We ran r2SCAN on ε1-tricopper germanide and found that its volume is 12.4 Å^3/atom.
When MgCu₂SiS₂TeSe in Cc, no. 9 is calculated with PET-OMat-S (machine-learned potential), the volume is 22.3 Å^3/atom.
When In₂AlP₃ in C2/m, no. 12 (+2.25% biaxial strain in the (001) plane) is calculated with SCAN+rVV10, the volume is 19.7 Å^3/atom.
When Mg₂CdZnTe₄ in I-42m, no. 121 (+1% biaxial strain in the (001) plane) is calculated with PET-MAD-S 1.6+D3(BJ) (machine-learned potential), the volume is 32.3 Å^3/atom.
When InSc₃N₄ in R3m, no. 160 is calculated with r2SCAN, the volume is 14.8 Å^3/atom.
We ran r2SCAN on Cd₂SnS₂Te in P3m1, no. 156 and found that its volume is 24.2 Å^3/atom.
When Ca₃NiMnO₆ in R-3c, no. 167 is calculated with PBEsol (remark: not the ground state), the volume is 11.2 Å^3/atom.
When CoNi₂Cu₅ in C2/m, no. 12 is calculated with MACE-MPA-0 (machine-learned potential), the volume is 11.6 Å^3/atom.
We ran HSE06+D3(BJ) on C₂H₁₄F₄O₅TeZr in P-1, no. 2 and found that its volume is 9.9 Å^3/atom.
We ran MACE-MPA-0 (machine-learned potential) on Y₂Ti₂Rh₃ in R-3m, no. 166 and found that its volume is 20.6 Å^3/atom.
We ran PBEsol on CaRuCuSi₂ in I-4m2, no. 119 and found that its volume is 16.0 Å^3/atom.
When Al₈PAs₃Sb₄ in C2, no. 5 (+0.75% uniaxial strain along [010]) is calculated with MACE-MPA-0 (machine-learned potential), the volume is 25.9 Å^3/atom.
We ran rev-vdW-DF2 on V₂MoS₆ in P-6m2, no. 187 and found that its volume is 17.8 Å^3/atom.
We ran r2SCAN+SOC on Nb3InN in Cmcm and found that its volume is 16.0 Å^3/atom.
We ran r2SCAN on ScCo₂C in P6₂22, no. 180 (at 5 GPa) and found that its volume is 11.0 Å^3/atom.
When cubic caesium silver bismuth bromide is calculated with r2SCAN+D3(BJ), the volume is 35.7 Å^3/atom.
When Mn₂Fe₃Pt₃ in R3m, no. 160 (at 9 GPa) is calculated with MACE-MPA-0 (machine-learned potential), the volume is 13.0 Å^3/atom.
When Pb₄GeS₂Se₃ in R3m, no. 160 is calculated with r2SCAN, the volume is 27.0 Å^3/atom.
When TiTa2SnC4 in R3m is calculated with PET-OMAD-S (machine-learned potential), the volume is 11.2 Å^3/atom.
When CuSnF₆ in P-31c, no. 163 is calculated with r2SCAN, the volume is 12.7 Å^3/atom. In experiments on CuSnF6 (R-3), the volume is 13.12 Å³/atom (diffraction).
When Sc4PtNi2Ga in R-3m is calculated with r2SCAN+rVV10, the volume is 16.8 Å^3/atom.
We ran r2SCAN on Zn₃Al₂S₅Se in R3, no. 146 (+1% biaxial strain in the (0001) plane) and found that its volume is 21.5 Å^3/atom.
When PdNiSn2 in P4mm is calculated with r2SCAN, the volume is 18.0 Å^3/atom.
We ran r2SCAN on InGaSTe in Ima2, no. 46 (at 3 GPa) and found that its volume is 25.2 Å^3/atom.